DFT results

1. CuRhZr4 (No. 65): LDA near-Fermi-level density of states (DOS, window half-width ≈ 0.2 eV) 0.585 states/eV per atom
2. RuPN (Cm): N12 (remark: doubtful: it includes the strain energy of another functional's geometry) ΔE vs. Pmn21 order 52.78 meV atom⁻¹
3. cubic CTa, (001) biaxial strain, ε_∥ = +1.6%, ε_⊥ = 0: MACE-MPA-0 (machine-learned potential) energy difference ΔE with respect to the unstrained lattice 15.85 meV atom⁻¹, average in-plane stress (tensile positive) 13.57 GPa
4. AsLiOSe (No. 8): r2SCAN average electron effective mass 0.15 m0
5. Al2As3In4P3 (No. 156): PBEsol lowest zone-center optical phonon frequency (negative if imaginary) 31.03 cm^-1
6. HgMgSeTe (R3m): r2SCAN cell length a 4.481 Å, unit-cell edge length c 21.64 Å, density 5.711 g/cc, mean nearest-neighbour (NN) spacing 2.653 Å
7. GeSi4C2 (R3m), +1.5% biaxial strain in the (0001) plane: HSE06 theoretical E_gap 0.00 eV
8. Ag8Ta (No. 139): LDA near-Fermi-level density of states (DOS, window half-width ≈ 0.2 eV) 0.603 states/eV per atom
9. NiSiZr (No. 186): PET-OMat-S (machine-learned potential) bulk modulus B 150 GPa
10. GePd3Si2Ti3 (No. 174): PBEsol+DMFT maximum PM-phase persistent d-shell moment 0.141 μB, max. instantaneous d moment 1.641 μB, mass enhancement factor 1.175
11. MgO4Sr (No. 5), (100) biaxial strain, ε_∥ = +1.5%, ε_⊥ = 0: r2SCAN photon energy at which the absorption coefficient reaches 10 μm⁻¹ 3.993 eV, spectral reflectance at 589 nm 8.718 %, refractive index n (λ = 589 nm) 1.838, imaginary part of the refractive index at 589 nm 0.000, refractive index n (λ = 193 nm) 1.999, imaginary part of the refractive index at 193 nm 0.150
12. BaLi2O4Si (No. 121): PBEsol heat of formation -2.70 eV atom⁻¹
13. orthorhombic tridymite (SiO2) (C2221): MACE-MPA-0 (machine-learned potential) atomic volume 15.8 Å^3/atom; vs experimental value: volume 15.08 Å³/atom (diffraction)
14. Au4MgTi (No. 65): PBEsol heat of formation -0.51 eV atom⁻¹
15. AsGaSe2Te (No. 160), at 8 gigapascals: r²SCAN+D4 near-Fermi-level density of states (DOS, window half-width ≈ 0.2 eV) 0.235 states/eV per atom
16. F4NiSr (No. 63), lattice fixed to that of SrHgF4: WC magnetization M 0.33 μB/atom
17. Be4CdTe5 (No. 156): PBEsol orientationally averaged effective hole mass (harmonic average) 0.418 m0
18. Cr2CdC (R3m): PBEsol atomic volume 12.0 Å^3/atom
19. In3S (No. 44): HSE06 (remark: doubtful: it relaxed to a cell whose proportions differ from the given one's by over 8%) atomic volume 26.9 Å^3/atom
20. Hf3SSe3Te2 (No. 8), under biaxial strain of +1.6% in the (100) plane: HSE12s theoretical E_gap 0.56 eV
21. Zr2AgNi3In2 (P-4m2): r2SCAN density 8.817 g/cc, mean nearest-neighbour (NN) spacing 2.735 Å, cell length a 4.487 Å, unit-cell edge length c 6.510 Å, average nearest-neighbor distance at the 8-coordinate Ag site 2.822 Å
22. AuBiCa (No. 194), at 8 gigapascals: HSEsol theoretical E_gap 0.00 eV
23. Ag2SnGeSi2P6 (P1), P1 order with 57% unlike pairs: LDA near-Fermi-level density of states (DOS, window half-width ≈ 0.4 eV) 0.163 states/eV per atom
24. Ag2CuIn2 (No. 12): PBEsol density 9.360 g/cc, mean nearest-neighbour (NN) spacing 2.680 Å, cell length a 10.57 Å, cell parameter along the b axis 3.069 Å, unit-cell edge length c 7.233 Å, lattice angle β of the conventional cell 129.7 °